First-principles data

Within DFT-HSE06, iron diantimonide in I4/mcm (remark: doubtful; without LO-TO splitting) is found to have a highest zone-center phonon frequency of 163 cm-1. Experimentally, FeSb2 (orthorhombic Pnnm) has a highest zone-centre phonon of 269.1 cm⁻¹ (single crystal, 295 K, infrared reflectance).